Relaxed structures from a DFT study of Co on Ti's site in BaTiO3 (P4mm)

They can include metastable forms and reference structures, such as a clean host or a free molecule. Learned potentials proposed many of the starting structures, and made any amorphous part.

A periodic cell (12 Ba, 1 Co, 36 O and 11 Ti atoms, net moment 3 μB), relaxed in HSE06 with forces of up to 0.15 eV/Å left:
60
Lattice="-3.972 -7.944 -4.1134 3.972 -7.944 4.1134 -7.944 3.972 4.1134" pbc="T T T"
Ti -6.079 -5.952 -2.163
O -1.967 -11.881 -2.003
O -3.938 -9.926 -2.002
O -5.93 -7.927 -1.987
O -7.883 -5.955 -2.009
O -3.774 -5.963 -2.038
O -1.962 -3.994 -2.027
Ba -3.954 -7.917 -0.083
Ba -3.948 -4.016 -0.078
Ba -0.001 -15.86 0.007
Ba -0.009 -11.939 -0.006
Ba -7.976 -3.965 -0.017
O -1.968 -13.899 0.143
O -5.952 -9.917 0.144
O -1.969 -9.918 0.136
O -9.929 -5.966 0.122
O -5.928 -5.955 0.118
O -5.945 -1.996 0.13
O -1.979 -1.997 0.159
O -1.963 -5.954 0.255
Co -9.91 -1.989 1.84
Ti -6.029 -9.951 1.948
Ti -2.056 -9.921 1.939
Ti -9.971 -6.004 1.923
Ti -6.006 -5.996 1.928
Ti -5.968 -2.024 1.918
Ti -2.061 -5.973 2.006
Ti -2.008 -2.004 1.95
O -5.937 -11.912 2.105
O -1.942 -11.936 2.122
O -7.904 -9.921 2.1
O -3.908 -9.935 2.095
O 0.054 -9.93 2.122
O 2.008 -7.955 2.121
O -5.939 -7.914 2.1
O -7.909 -5.952 2.093
O -3.956 -5.951 2.143
O -9.905 -3.922 2.079
O -5.95 -3.943 2.115
O -7.96 -1.981 2.065
O -3.974 -1.974 2.107
O -5.948 0.018 2.12
O -1.964 -7.956 2.15
O 0.061 -5.951 2.16
O -1.978 -3.939 2.156
Ba -8.004 -3.947 4.032
Ba -8 -0.042 4.043
O -5.918 -9.92 4.14
Ba -4.014 -7.966 4.094
Ba -0.018 -7.956 4.087
Ba -4.009 -3.962 4.073
Ba -0.025 -3.956 4.083
Ba -3.994 -0.019 4.07
O -5.968 -5.944 4.245
O -1.985 -5.957 4.254
O -5.982 -1.985 4.271
Ti -6.042 -5.945 6.039
Ti -2.102 -5.979 6.063
Ti -6.035 -2.01 6.068
O -3.934 -5.95 6.228

A periodic cell (12 Ba, 1 Co, 36 O and 11 Ti atoms, charge +2, net moment 3 μB), relaxed in DD-RSH-CAM with forces of up to 0.14 eV/Å left:
60
Lattice="-3.972 -7.944 -4.1134 3.972 -7.944 4.1134 -7.944 3.972 4.1134" pbc="T T T"
Ti -6.126 -5.975 -2.131
O -1.967 -11.937 -1.997
O -3.876 -9.877 -1.991
O -1.933 -7.992 -1.984
O -5.949 -7.929 -1.966
O -7.942 -5.957 -2.016
O -3.899 -5.96 -1.964
Ba -7.966 -3.97 -0.084
Ba -4.022 -8.01 0.044
Ba -0.014 -3.984 0.008
Ba -4.006 -3.921 0.026
O -9.934 -6.008 0.137
O -2.004 -5.955 0.109
O -5.937 -5.948 0.106
O -5.949 -1.972 0.134
O -1.93 -13.903 0.206
O -1.967 -9.96 0.156
O -5.961 -9.941 0.169
O -1.965 -1.958 0.151
Ti -2.055 -9.976 1.94
Ti -9.958 -6.112 1.921
Ti -2.043 -5.971 1.901
Ti -6.004 -5.949 1.916
Co -9.794 -1.96 1.906
Ti -5.997 -1.987 1.918
Ti -2.038 -1.973 1.928
Ti -6.053 -9.976 1.961
O -5.985 -11.917 2.126
O -1.98 -11.917 2.147
O 0.104 -9.985 2.113
O -7.925 -9.925 2.114
O -3.928 -9.924 2.101
O -5.966 -7.894 2.096
O -1.954 -7.933 2.09
O 2.007 -7.922 2.114
O 0.051 -5.958 2.104
O -7.95 -5.91 2.087
O -3.938 -5.949 2.074
O -5.926 -3.962 2.078
O -1.949 -3.952 2.093
O -7.868 -1.985 2.123
O -3.928 -1.985 2.092
O -9.863 0.036 2.121
O -5.946 0.01 2.106
Ba -3.976 -7.932 3.99
Ba -3.963 -3.966 4.022
Ba -7.954 -7.917 4.051
Ba -0.047 -7.939 4.067
Ba -7.954 -3.97 4.098
Ba -0.056 -3.985 4.081
Ba -3.975 -0.033 4.056
O -5.99 -9.922 4.249
O -5.95 -5.906 4.241
O -2.013 -5.963 4.274
O -5.948 -1.988 4.273
Ti -5.99 -5.795 6.024
Ti -6.005 -1.986 6.044
Ti -2.082 -6.008 6.052
O -3.993 -6.006 6.23
Ba -3.991 -3.989 8.188

A periodic cell (12 Ba, 1 Co, 36 O and 11 Ti atoms, charge -2, net moment 3 μB), relaxed in DD-RSH-CAM with forces of up to 0.15 eV/Å left:
60
Lattice="-3.972 -7.944 -4.1134 3.972 -7.944 4.1134 -7.944 3.972 4.1134" pbc="T T T"
Ti -5.923 -5.958 -2.173
O -1.973 -11.954 -1.986
O -3.942 -9.961 -2.001
O -1.978 -8.077 -2.013
O -5.973 -7.937 -1.991
O -4.098 -5.952 -2.011
O -7.989 -5.949 -1.988
Ba -3.985 -7.957 -0.041
Ba -7.974 -3.957 -0.037
Ba -3.962 -3.96 -0.042
O -2.009 -13.896 0.134
O -5.945 -9.925 0.054
O -1.958 -9.941 0.143
O -9.932 -5.988 0.118
O -5.966 -5.935 0.14
O -5.933 -1.988 0.12
O -1.986 -5.966 0.178
O -1.977 -1.975 0.18
Ti -1.993 -9.932 1.942
Ti -5.975 -5.959 1.938
Ti -9.964 -5.939 1.933
Ti -6.005 -1.991 1.933
Ti -2.003 -5.968 1.956
Co -9.932 -1.994 2.026
Ti -2.031 -1.993 2.026
O -2.004 -11.896 2.124
O 1.989 -11.785 2.104
O -7.948 -9.927 2.066
Ti -5.972 -9.935 2.073
O -3.942 -9.92 2.069
O -0.006 -9.901 2.11
O -1.989 -7.95 2.127
O -5.941 -7.917 2.071
O 1.991 -7.905 2.132
O -7.901 -5.98 2.112
O -3.961 -5.966 2.125
O -0.007 -5.961 2.115
O -5.929 -3.974 2.108
O -1.987 -3.991 2.126
O -7.824 -1.987 2.095
O -3.933 -1.994 2.122
O -5.94 -0.002 2.104
O -5.957 -9.926 3.948
Ba -7.923 -7.969 4.088
Ba -4.006 -7.965 4.086
Ba 0.018 -7.951 4.082
Ba -7.954 -3.97 4.059
Ba -3.964 -3.957 4.097
Ba -0.011 -3.955 4.087
Ba -7.969 0.014 4.069
Ba -3.967 -0.014 4.091
O -1.989 -5.98 4.248
O -5.958 -5.925 4.242
O -5.969 -1.985 4.251
Ti -5.957 -5.979 6.056
Ti -1.968 -5.967 6.054
Ti -5.975 -1.982 6.055
O -3.965 -5.933 6.227
O -1.98 -3.989 6.182
Ba -3.967 -3.959 8.205

A periodic cell (12 Ba, 1 Co, 36 O and 11 Ti atoms, charge -3, net moment 4 μB), relaxed in DD-RSH-CAM with forces of up to 0.23 eV/Å left:
60
Lattice="-3.972 -7.944 -4.1134 3.972 -7.944 4.1134 -7.944 3.972 4.1134" pbc="T T T"
Ti -5.926 -5.969 -2.16
O -2.004 -11.939 -1.982
O -3.953 -9.95 -2.001
O -1.987 -8.08 -2.008
O -5.969 -7.929 -1.99
O -7.974 -5.976 -1.989
O -4.104 -5.956 -2.002
O -5.939 -9.922 0.001
Ba -3.974 -7.955 -0.044
Ba -7.985 -3.95 -0.031
Ba -3.948 -3.965 -0.04
O -2.018 -13.897 0.141
O -1.948 -9.944 0.125
O -9.938 -5.998 0.126
O -5.968 -5.917 0.127
O -5.922 -1.989 0.122
O -1.995 -5.961 0.171
O -1.976 -1.973 0.166
Ti -1.987 -9.95 1.94
Ti -5.96 -5.967 1.94
Ti -9.945 -5.941 1.946
Ti -6 -1.993 1.945
Ti -1.981 -5.982 1.96
Co -9.944 -1.997 2.002
Ti -2.016 -2.003 2.043
O -1.989 -11.905 2.114
O 1.976 -11.784 2.102
Ti -5.95 -9.933 2.061
O -3.848 -9.92 2.07
O 0.005 -9.907 2.117
O -1.976 -7.928 2.115
O 1.959 -7.913 2.129
O -5.94 -7.817 2.076
O -7.931 -5.96 2.105
O -3.964 -5.934 2.123
O -0.045 -5.948 2.129
O -1.985 -3.974 2.125
O -5.929 -3.944 2.119
O -7.822 -1.989 2.084
O -3.93 -1.985 2.122
O -5.94 -0.016 2.119
O -5.959 -9.925 3.981
Ba -7.914 -7.971 4.082
Ba -4.001 -7.97 4.088
Ba 0.017 -7.961 4.083
Ba -7.949 -3.964 4.068
Ba -3.96 -3.957 4.095
Ba -0.009 -3.963 4.079
Ba -7.964 0.008 4.08
Ba -3.966 -0.016 4.087
O -1.992 -5.992 4.238
O -5.961 -5.917 4.242
O -5.982 -1.982 4.24
Ti -5.951 -5.98 6.068
Ti -1.958 -5.957 6.058
Ti -5.945 -1.984 6.059
O -3.99 -5.954 6.225
O -1.987 -4.093 6.189
O -4.092 -1.986 6.192
Ba -3.97 -3.97 8.192

A periodic cell (12 Ba, 1 Co, 36 O and 11 Ti atoms, charge -1), relaxed in DD-RSH-CAM with forces of up to 0.15 eV/Å left:
60
Lattice="-3.972 -7.944 -4.1134 3.972 -7.944 4.1134 -7.944 3.972 4.1134" pbc="T T T"
Ti -5.935 -5.952 -2.17
O -1.984 -11.928 -1.996
O -3.969 -9.937 -1.997
O -5.958 -7.951 -1.996
O -1.985 -7.97 -2.015
O -7.947 -5.96 -2.004
O -3.994 -5.957 -2.018
O -1.984 -3.945 -2.018
Ba -3.973 -7.942 -0.065
Ba -3.972 -3.978 -0.066
Ba -7.999 -3.932 -0.014
O -1.982 -9.929 0.146
O -5.957 -5.955 0.144
O -1.989 -5.958 0.094
O -5.952 -1.982 0.141
O -1.985 -1.985 0.145
O -1.995 -13.901 0.151
O -5.953 -9.932 0.181
O -9.93 -5.966 0.151
Ti -1.995 -9.937 1.933
Ti -5.978 -5.961 1.931
Ti -2.006 -5.97 1.906
Ti -9.945 -5.935 1.942
Ti -6.007 -1.993 1.933
Ti -2.008 -1.986 1.929
Ti -5.966 -9.931 1.984
Co -9.937 -1.989 2.022
O -5.952 -11.922 2.11
O -1.986 -11.907 2.113
O -7.943 -9.929 2.104
O -3.952 -9.928 2.108
O 0.004 -9.924 2.11
O -5.95 -7.931 2.111
O -1.982 -7.932 2.092
O 1.99 -7.928 2.116
O -7.924 -5.961 2.109
O -3.954 -5.956 2.089
O -0.007 -5.959 2.091
O -5.949 -3.971 2.114
O -1.983 -3.981 2.098
O -7.917 -1.987 2.091
O -3.948 -1.988 2.113
O -5.951 0 2.113
Ba -7.903 -11.869 4.103
Ba -7.905 -7.99 4.1
Ba -4.019 -7.986 4.099
Ba -0.002 -7.942 4.064
Ba -7.954 -3.97 4.053
Ba -3.97 -3.972 4.073
Ba -0.002 -3.97 4.067
Ba -7.955 -0.001 4.053
Ba -3.976 0.001 4.072
O -5.957 -9.928 4.237
O -1.981 -5.958 4.256
O -5.949 -5.95 4.257
O -5.958 -1.985 4.254
Ti -1.987 -5.962 6.045
Ti -5.966 -1.988 6.047
Ti -5.96 -5.986 6.051
O -3.959 -5.955 6.222

A periodic cell (12 Ba, 1 Co, 36 O and 11 Ti atoms, charge -1, net moment 2 μB), relaxed in DD-RSH-CAM with forces of up to 0.14 eV/Å left:
60
Lattice="-3.972 -7.944 -4.1134 3.972 -7.944 4.1134 -7.944 3.972 4.1134" pbc="T T T"
Ti -5.943 -5.953 -2.178
O -1.973 -11.898 -2
O -3.927 -9.93 -1.994
O -5.953 -7.933 -1.996
O -1.982 -7.908 -2.037
O -7.934 -5.958 -2.007
O -3.989 -5.959 -2.035
O -1.982 -4.007 -2.033
Ba -3.984 -7.95 -0.054
Ba -3.955 -3.978 -0.06
Ba -7.981 -3.958 -0.041
O -1.989 -13.898 0.142
O -5.953 -9.924 0.1
O -1.951 -9.918 0.136
O -9.927 -5.968 0.148
O -5.95 -5.927 0.14
O -5.946 -1.992 0.14
O -1.978 -5.961 0.215
O -1.975 -1.998 0.184
Ti -2.017 -9.924 1.932
Ti -9.962 -5.98 1.939
Ti -5.986 -5.965 1.93
Ti -6.013 -2 1.928
Ti -2.021 -5.966 1.981
Co -9.935 -1.99 2.01
Ti -2.036 -1.995 2.005
O -1.975 -11.907 2.107
Ti -6.001 -9.941 2.055
O -3.916 -9.926 2.066
O 0.043 -9.932 2.123
O -1.967 -7.954 2.132
O 1.998 -7.956 2.121
O -5.954 -7.897 2.072
O -3.959 -5.957 2.127
O 0.028 -5.96 2.136
O -7.921 -5.942 2.102
O -5.945 -3.953 2.116
O -1.973 -3.974 2.144
O -7.92 -1.984 2.081
O -3.957 -1.988 2.115
O -5.949 -0.009 2.115
O -5.953 -9.929 3.948
Ba -7.973 -3.961 4.044
Ba -7.927 -11.902 4.11
Ba -7.915 -7.967 4.102
Ba -4.018 -7.968 4.086
Ba 0.008 -7.956 4.087
Ba -3.973 -3.957 4.085
Ba -0.021 -3.953 4.092
Ba -7.984 -0.002 4.055
Ba -3.963 -0.015 4.072
O -1.987 -5.987 4.255
O -5.956 -5.945 4.272
O -5.985 -1.985 4.267
Ti -1.992 -5.972 6.047
Ti -5.975 -5.937 6.056
Ti -5.991 -1.983 6.057
O -3.956 -5.97 6.229
O -1.985 -4.002 6.183
O -3.99 -1.984 6.182

A periodic cell (12 Ba, 1 Co, 36 O and 11 Ti atoms, charge -1, net moment 4 μB), relaxed in DD-RSH-CAM with forces of up to 0.10 eV/Å left:
60
Lattice="-3.972 -7.944 -4.1134 3.972 -7.944 4.1134 -7.944 3.972 4.1134" pbc="T T T"
Ti -5.937 -5.961 -2.192
O -1.967 -11.905 -1.992
O -3.911 -9.921 -1.986
O -5.969 -7.948 -2.002
O -1.979 -7.891 -2.024
O -7.975 -5.956 -2
O -4.082 -5.958 -2.034
O -1.975 -4.024 -2.025
Ba -3.972 -3.984 -0.062
Ba -3.998 -7.947 -0.037
Ba -7.991 -3.961 -0.05
O -2.007 -13.902 0.118
O -1.957 -9.912 0.136
O -5.968 -5.937 0.146
O -5.926 -1.996 0.121
O -5.947 -9.917 0.157
O -9.926 -5.961 0.169
O -1.986 -5.958 0.159
O -1.972 -2.003 0.17
Ti -2.037 -9.938 1.939
Ti -6.013 -5.96 1.934
Ti -2.039 -5.963 1.946
Ti -6.014 -2.006 1.922
Ti -6.032 -9.951 2.045
Ti -9.981 -5.967 1.96
Co -9.948 -1.993 1.96
Ti -2.052 -1.987 1.976
O -5.963 -11.918 2.091
O -1.993 -11.895 2.097
O -7.93 -9.924 2.095
O -3.904 -9.917 2.085
O 0.066 -9.938 2.114
O 2.007 -7.95 2.119
O -5.953 -7.898 2.098
O -1.95 -7.938 2.116
O -3.93 -5.955 2.112
O 0.041 -5.956 2.116
O -7.909 -5.934 2.119
O -5.917 -3.964 2.117
O -1.955 -3.98 2.132
O -7.839 -1.991 2.074
O -3.911 -1.995 2.121
O -5.929 -0.003 2.109
O -5.954 -9.928 4.044
Ba -7.93 -7.957 4.092
Ba -4.012 -7.965 4.071
Ba -0.003 -7.953 4.069
Ba -7.967 -3.959 4.063
Ba -3.969 -3.965 4.089
Ba -0.029 -3.957 4.092
Ba -7.971 -0.003 4.056
Ba -3.976 -0.009 4.079
O -5.945 -5.951 4.264
O -1.984 -5.975 4.254
O -5.957 -1.983 4.273
Ti -1.982 -5.99 6.043
Ti -5.978 -5.951 6.056
Ti -6.012 -1.98 6.066
O -3.953 -5.977 6.236
Ba -3.964 -3.971 8.202

A periodic cell (12 Ba, 1 Co, 36 O and 11 Ti atoms, charge +1, net moment 4 μB), relaxed in DD-RSH-CAM with forces of up to 0.14 eV/Å left:
60
Lattice="-3.972 -7.944 -4.1134 3.972 -7.944 4.1134 -7.944 3.972 4.1134" pbc="T T T"
Ti -6.065 -5.962 -2.178
O -1.959 -11.91 -2.001
O -3.892 -9.925 -2.001
O -5.902 -7.901 -1.998
O -7.894 -5.962 -2.023
O -3.784 -5.908 -2.007
Ba -7.952 -4.009 -0.066
Ba -3.985 -7.936 -0.043
Ba -3.996 -3.989 -0.003
Ba -0.042 -3.989 -0.002
O -1.96 -13.894 0.144
O -5.953 -9.922 0.138
O -1.962 -9.933 0.149
O -9.931 -5.975 0.14
O -5.966 -1.985 0.143
O -5.938 -5.955 0.151
O -1.963 -5.966 0.224
O -1.969 -1.967 0.155
Co -9.961 -2.174 1.849
Ti -6.04 -9.959 1.921
Ti -2.061 -9.951 1.939
Ti -9.984 -6.025 1.928
Ti -6.026 -5.991 1.949
Ti -6.055 -1.997 1.927
Ti -2.051 -1.998 1.942
Ti -2.051 -5.975 1.978
O -5.963 -11.92 2.103
O -1.95 -11.924 2.125
O 0.106 -9.98 2.121
O -7.899 -9.924 2.1
O -3.911 -9.947 2.095
O -1.951 -7.961 2.136
O -5.941 -7.932 2.116
O 2.007 -7.922 2.111
O -7.905 -5.96 2.105
O -3.937 -5.949 2.124
O 0.065 -5.947 2.144
O -9.883 -3.968 2.086
O -5.958 -3.921 2.099
O -1.962 -3.942 2.131
O -3.917 -1.962 2.099
O -7.951 -1.945 2.097
O -9.878 0.026 2.108
O -5.949 0.019 2.115
Ba -3.998 -7.951 4.031
Ba -3.995 -3.949 4.037
Ba -0.036 -7.951 4.088
Ba 3.936 -7.951 4.077
Ba -7.949 -7.947 4.083
Ba -7.987 -3.953 4.058
Ba -0.041 -3.972 4.083
Ba -3.985 -0.007 4.052
O -5.92 -9.961 4.209
O -5.95 -5.906 4.235
O -2.002 -5.965 4.269
O -5.971 -1.969 4.27
Ti -6.007 -5.797 6.027
Ti -2.091 -5.993 6.053
Ti -6.029 -1.949 6.058
O -3.973 -5.997 6.221

A periodic cell (12 Ba, 1 Co, 36 O and 11 Ti atoms, charge +1, net moment 6 μB), relaxed in DD-RSH-CAM with forces of up to 0.14 eV/Å left:
60
Lattice="-3.972 -7.944 -4.1134 3.972 -7.944 4.1134 -7.944 3.972 4.1134" pbc="T T T"
Ti -6.03 -5.969 -2.168
O -1.968 -11.942 -2.011
O -3.924 -9.948 -2.018
O -5.91 -7.91 -2.003
Co -2.021 -6.059 -1.983
O -7.888 -5.947 -2.006
O -3.852 -5.911 -1.998
Ba -0.056 -11.904 -0.047
Ba -3.995 -7.959 -0.043
Ba -7.936 -4.007 -0.042
Ba -4.018 -3.974 0.008
Ba -0.02 -3.959 0.006
O -5.951 -9.928 0.108
O -9.93 -5.974 0.111
O -1.966 -5.98 0.133
O -5.971 -1.975 0.149
O -1.971 -1.968 0.137
O -1.966 -13.892 0.151
O -1.961 -9.953 0.154
O -5.94 -5.963 0.165
Ti -6.044 -9.959 1.897
Ti -2.068 -9.967 1.938
Ti -2.04 -5.982 1.937
Ti -10.006 -5.935 1.919
Ti -6.053 -2.011 1.946
Ti -2.052 -2.002 1.932
Ti -6.031 -6.006 1.96
O -1.956 -11.909 2.136
O 0.109 -9.976 2.111
O -7.902 -9.921 2.081
O -3.909 -9.93 2.087
O -5.924 -7.95 2.147
O -1.944 -7.937 2.122
O 2.01 -7.935 2.102
O -7.878 -5.985 2.103
O -3.9 -5.958 2.107
O 0.052 -5.953 2.108
O -9.891 -4.077 2.088
O -1.97 -3.959 2.092
O -5.955 -3.924 2.102
O -7.947 -1.952 2.111
O -3.925 -1.965 2.098
O -9.898 -0.011 2.065
O -5.951 0.035 2.108
O -5.954 -11.871 2.152
Ba -3.947 -7.931 4.029
Ba -3.985 -3.96 4.034
Ba -0.033 -7.939 4.085
Ba 3.93 -7.931 4.097
Ba -7.977 -3.981 4.065
Ba -0.031 -3.983 4.067
Ba -3.994 0.004 4.054
O -5.927 -9.961 4.176
O -5.938 -5.918 4.231
O -5.968 -1.97 4.238
O -1.992 -5.944 4.288
Ti -6 -5.796 6.034
Ti -6.025 -1.918 6.032
Ti -2.068 -6.003 6.083
O -3.968 -5.986 6.227

A periodic cell (12 Ba, 1 Co, 36 O and 11 Ti atoms, net moment 1 μB), relaxed in DD-RSH-CAM with forces of up to 0.11 eV/Å left:
60
Lattice="-3.972 -7.944 -4.1134 3.972 -7.944 4.1134 -7.944 3.972 4.1134" pbc="T T T"
Ti -6.031 -5.976 -2.185
O -3.875 -5.957 -2.061
O -1.953 -11.862 -2
O -3.919 -9.925 -2.021
O -5.933 -7.916 -2.015
O -1.954 -7.944 -2.006
O -7.878 -5.955 -2.024
Co -1.984 -5.985 -1.991
O -1.962 -3.926 -2.006
Ba -3.972 -7.927 -0.088
Ba -3.984 -3.994 -0.062
Ba -0.028 -11.908 -0.028
Ba -7.969 -4.005 -0.037
O -1.976 -13.887 0.125
O -5.948 -9.917 0.077
O -9.923 -5.953 0.113
O -5.944 -5.937 0.121
O -5.964 -1.991 0.126
O -1.972 -1.982 0.139
O -1.985 -9.925 0.168
O -1.974 -5.958 0.194
Ti -6.01 -9.944 1.882
Ti -9.994 -5.982 1.919
Ti -6.021 -5.988 1.918
Ti -6.039 -2.01 1.919
Ti -2.057 -2.013 1.944
Ti -2.05 -9.94 1.955
Ti -2.058 -5.976 1.976
O -5.935 -11.921 2.055
O -1.963 -11.901 2.113
O -7.863 -9.918 2.126
O -3.956 -9.925 2.129
O 0.04 -9.916 2.115
O -5.93 -7.908 2.058
O -1.979 -7.938 2.132
O 2.014 -7.9 2.125
O -7.888 -5.945 2.093
O -3.933 -5.946 2.118
O 0.052 -5.947 2.126
O -1.973 -3.951 2.12
O -5.943 -3.943 2.101
O -7.923 -1.979 2.072
O -3.932 -1.976 2.091
O -5.949 0.012 2.098
O -5.914 -9.915 4.048
Ba -0.026 -7.956 4.078
Ba 3.954 -7.955 4.101
Ba -3.999 -7.923 4.077
Ba -7.971 -3.98 4.064
Ba -4.022 -3.972 4.065
Ba -0.017 -3.973 4.059
Ba -7.962 -0.012 4.081
Ba -4.011 -0.009 4.057
O -1.991 -5.967 4.241
O -5.962 -5.953 4.262
O -5.958 -1.98 4.271
Ti -2.073 -5.963 6.044
Ti -6.03 -6.018 6.062
Ti -6.034 -2.038 6.072
O -3.925 -5.947 6.213

A periodic cell (12 Ba, 1 Co, 36 O and 11 Ti atoms, net moment 5 μB), relaxed in DD-RSH-CAM with forces of up to 0.12 eV/Å left:
60
Lattice="-3.972 -7.944 -4.1134 3.972 -7.944 4.1134 -7.944 3.972 4.1134" pbc="T T T"
Ti -6.033 -5.985 -2.179
O -3.849 -5.955 -2.07
O -1.952 -11.91 -1.997
O -3.941 -9.949 -2.029
O -1.946 -8.056 -1.991
O -5.927 -7.913 -2.005
O -7.882 -5.959 -2.015
Co -2.006 -5.985 -1.965
O -1.957 -3.852 -1.989
Ba -3.977 -7.955 -0.071
Ba -3.987 -3.974 -0.051
Ba -7.966 -4.017 -0.033
O -1.972 -13.888 0.139
O -5.947 -9.927 0.096
O -9.927 -5.969 0.1
O -1.969 -5.964 0.127
O -5.93 -5.947 0.12
O -5.97 -1.978 0.133
O -1.982 -1.956 0.14
O -1.991 -9.948 0.18
Ti -5.998 -9.959 1.886
Ti -10.004 -5.957 1.915
Ti -6.02 -6.008 1.925
Ti -2.056 -5.982 1.945
Ti -6.038 -2.009 1.923
Ti -2.054 -2.014 1.936
Ti -2.047 -9.958 1.964
O -5.919 -11.907 2.076
O -1.959 -11.902 2.126
O -7.842 -9.916 2.127
O -3.949 -9.929 2.142
O 0.024 -9.892 2.107
O -5.912 -7.917 2.079
O -1.982 -7.912 2.115
O 2.013 -7.876 2.12
O -7.867 -5.976 2.084
O -3.915 -5.937 2.099
O 0.04 -5.944 2.106
O -1.976 -3.954 2.099
O -5.95 -3.924 2.094
O -7.959 -1.982 2.069
O -3.938 -1.967 2.094
O -5.957 0.012 2.093
Ba -7.977 -7.929 4.074
Ba -3.997 -7.912 4.082
Ba -0.027 -7.945 4.072
Ba -7.962 -4 4.068
Ba -4.02 -3.973 4.061
Ba -0.013 -3.982 4.051
Ba -7.964 0.007 4.071
Ba -4.017 -0.008 4.06
O -5.936 -9.926 4.168
O -1.984 -5.955 4.232
O -5.959 -5.934 4.241
O -5.962 -1.976 4.249
Ti -2.068 -5.962 6.044
Ti -6.031 -5.998 6.057
Ti -6.042 -2.007 6.053
O -3.913 -5.92 6.206
Ba -4 -3.981 8.194

A periodic cell (12 Ba, 1 Co, 36 O and 11 Ti atoms, net moment 3 μB), relaxed in DD-RSH-CAM with forces of up to 0.15 eV/Å left:
60
Lattice="-3.972 -7.944 -4.1134 3.972 -7.944 4.1134 -7.944 3.972 4.1134" pbc="T T T"
Ti -6.115 -5.96 -2.175
O -1.975 -11.92 -2.002
O -3.953 -9.94 -1.997
O -1.995 -8.004 -2.008
O -5.887 -7.889 -1.987
O -3.956 -5.961 -1.993
O -7.931 -5.949 -2
O -1.993 -3.91 -2.007
Ba -3.983 -7.969 0.007
Ba -7.965 -3.97 -0.033
Ba -3.973 -3.962 0.004
O -2.011 -13.901 0.142
O -9.94 -5.965 0.125
O -5.955 -5.955 0.145
O -5.927 -1.993 0.14
O -5.944 -9.921 0.162
O -1.972 -9.942 0.163
O -1.983 -5.957 0.169
O -1.977 -1.973 0.168
Ti -6.009 -5.978 1.936
Ti -2.035 -5.966 1.944
Ti -9.984 -5.929 1.919
Co -9.82 -1.989 1.867
Ti -5.98 -2.002 1.936
Ti -6.019 -9.962 1.971
Ti -2.02 -9.926 1.951
Ti -2.003 -2.003 1.954
O -1.91 -11.965 2.127
O -5.943 -11.907 2.11
O -3.9 -9.95 2.113
O -7.898 -9.925 2.111
O 0.028 -9.917 2.112
O -1.974 -7.95 2.115
O -5.927 -7.926 2.111
O 1.997 -7.921 2.112
O -7.902 -5.962 2.102
O -3.934 -5.958 2.111
O 0.021 -5.954 2.112
O -5.918 -3.957 2.107
O -1.98 -3.953 2.117
O -7.851 -1.986 2.099
O -3.917 -1.96 2.119
O -5.937 0.024 2.104
Ba -7.968 -7.943 4.029
Ba -3.993 -7.951 4.06
Ba -0.02 -7.956 4.058
Ba -7.966 -3.969 4.054
Ba -3.999 -3.965 4.077
Ba -0.028 -3.957 4.06
Ba -7.965 -0.008 4.062
Ba -4.001 -0.017 4.095
O -5.939 -9.929 4.189
O -1.987 -5.956 4.25
O -5.966 -5.945 4.24
O -5.959 -1.982 4.262
Ti -6.031 -5.998 6.033
Ti -2.076 -5.983 6.045
Ti -6.032 -1.994 6.057
O -3.939 -5.946 6.215
Ba -3.997 -3.974 8.155

A periodic cell (12 Ba, 36 O and 12 Ti atoms), relaxed in DD-RSH-CAM with forces of up to 0.13 eV/Å left:
60
Lattice="-3.972 -7.944 -4.1134 3.972 -7.944 4.1134 -7.944 3.972 4.1134" pbc="T T T"
Ti -6.006 -5.896 -2.178
O -1.99 -11.881 -1.992
O -4.004 -9.938 -1.999
O -5.956 -7.986 -2.001
O -1.98 -7.914 -2
O -7.891 -5.957 -2.004
O -3.929 -5.958 -2.002
O -1.966 -3.933 -1.998
Ba -3.984 -7.941 -0.049
Ba -7.957 -3.982 -0.039
Ba -3.975 -3.969 -0.045
O -1.981 -13.897 0.14
O -5.966 -9.932 0.15
O -1.988 -9.925 0.142
O -5.955 -1.996 0.139
O -1.984 -1.987 0.144
O -9.928 -5.957 0.155
O -5.956 -5.968 0.153
O -1.985 -5.961 0.16
Ti -6.028 -9.964 1.944
Ti -2.058 -9.871 1.938
Ti -9.908 -6.016 1.946
Ti -5.951 -5.991 1.939
Ti -2.007 -5.904 1.947
Ti -9.958 -2.038 1.936
Ti -5.962 -2.026 1.93
Ti -1.966 -1.926 1.938
O -1.967 -11.951 2.114
O -5.94 -11.886 2.117
O -7.915 -9.919 2.115
O -3.93 -9.934 2.108
O 0.048 -9.927 2.112
O -1.976 -7.984 2.123
O -5.956 -7.927 2.12
O 2.001 -7.903 2.125
O -7.964 -5.959 2.111
O -3.978 -5.972 2.112
O 0.011 -5.962 2.117
O -5.961 -3.972 2.111
O -1.995 -4.026 2.117
O -7.921 -1.983 2.113
O -3.993 -1.998 2.112
O -5.944 0.026 2.109
Ba -3.994 -7.958 4.082
Ba -7.96 -7.95 4.079
Ba -0.013 -7.945 4.084
Ba -7.958 -3.976 4.064
Ba -3.995 -3.978 4.067
Ba -0.025 -3.962 4.073
Ba -7.948 -0.005 4.065
Ba -3.985 -0.014 4.061
O -5.95 -9.927 4.255
O -5.958 -5.952 4.261
O -1.987 -5.963 4.256
O -5.963 -1.984 4.279
Ti -6.027 -6.008 6.056
Ti -2.047 -5.994 6.051
Ti -6.009 -2.041 6.066
O -3.919 -5.939 6.226
Ba -3.976 -3.976 8.192
